{"compound": "MnFePt2Ni4", "space_group": "P-4m2, no. 115", "system": "SL with (m, n) = (1, 1)", "method": "DFT (LDA)", "net magnetization [μB/atom]": 1.07}
{"compound": "CoNiFe2", "space_group": "Imm2, no. 44", "method": "LDA (VWN)", "net magnetization [μB/atom]": 1.52}
{"compound": "Ni2MnFe", "space_group": "Pmmm, no. 47", "system": "SL with (m, n) = (3, 3)", "method": "r²SCAN-L", "net magnetization [μB/atom]": 1.74}
{"compound": "Zr3Ti3CN2", "space_group": "P31m, no. 157", "system": "SL with (m, n) = (1, 1)", "method": "DFT-PBEsol", "remark": "doubtful", "net magnetization [μB/atom]": 0.06}
{"compound": "Pt2Pd2Ni2AlGa", "space_group": "Pmmm, no. 47", "system": "SL with (m, n) = (1, 1)", "method": "PBEsol+SOC", "net magnetization [μB/atom]": 0.09}
{"compound": "Fe2CuCo2NiGa2", "space_group": "P-4m2, no. 115", "method": "MGGAC", "net magnetization [μB/atom]": 1.11}
{"compound": "Mn2CoAl", "space_group": "F-43m", "method": "DFT-PBEsol", "remark": "doubtful", "net magnetization [μB/atom]": 0.50, "lab value": "saturation moment per atom 0.4875 μB (polycrystal, 5 K, SQUID)"}
{"compound": "CoNi", "space_group": "P4/nmm, no. 129", "method": "WC", "net magnetization [μB/atom]": 1.12, "lab value": "CoNi (alloy, Fm-3m): saturation moment per atom 1.235 μB (magnetic induction)"}
{"compound": "Ba2Mg4CoPt", "space_group": "Amm2, no. 38", "system": "SL with (m, n) = (1, 1)", "method": "mBEEF", "net magnetization [μB/atom]": 0.19}
{"compound": "MnMoIr6", "space_group": "P-6m2", "system": "1 + 1 superlattice", "method": "DFT-PBEsol", "net magnetization [μB/atom]": 0.28}
{"compound": "CaMnO2", "space_group": "Pmmm, no. 47", "system": "SL with (m, n) = (3, 3)", "method": "DFT-PBEsol", "net magnetization [μB/atom]": 1.24}
{"compound": "Ni3Pd3Cd2", "space_group": "P-6m2", "system": "1 + 1 superlattice", "method": "rev-vdW-DF2", "net magnetization [μB/atom]": 0.23}